## W3MoO12 (space group P4), -1% uniaxial strain along [001]
DFT (PBE) results
a-axis lattice constant: 5.318 angstrom
unit-cell edge length c: 7.969 angstrom
ρ_calc: 6.186 g cm⁻³
mean nearest-neighbour distance: 1.833 angstrom
shortest Mo–X distance (X in the first shell): 1.734 angstrom
distance from Mo to its farthest first-shell neighbor: 1.907 angstrom

## InTe (space group R3m)
PBE+D3(BJ) results
a-axis lattice constant: 4.324 angstrom
unit-cell edge length c: 26.07 angstrom
ρ_calc: 5.722 g cm⁻³
mean nearest-neighbour distance: 2.825 angstrom
shortest In nearest-neighbor distance: 2.789 angstrom
experimental value: InTe (I4/mcm): density = 6.29 g/cm³ (298 K)

## Sb (space group Pm-3m), at 1 GPa
DFT (PBE) results
a-axis lattice constant: 3.084 angstrom
ρ_calc: 6.890 g cm⁻³
mean nearest-neighbour distance: 3.084 angstrom
shortest Sb–X distance (X in the first shell): 3.084 angstrom
distance from Sb to its farthest first-shell neighbor: 3.084 angstrom
volumetric change: -1.772 %
experimental value: Sb (Pm-3m) at ambient pressure: a = 3.16 Å (diffraction); Sb (trigonal, R-3m) at ambient pressure: density = 6.62 g/cm³ (293 K)

## AgIrRu₂ (space group C2/m)
DFT (PBEsol) results
a-axis lattice constant: 9.023 angstrom
length of lattice vector b: 2.712 angstrom
unit-cell edge length c: 4.736 angstrom
ρ_calc: 14.60 g cm⁻³
mean nearest-neighbour distance: 2.646 angstrom
conventional unit cell angle β: 99.61 degrees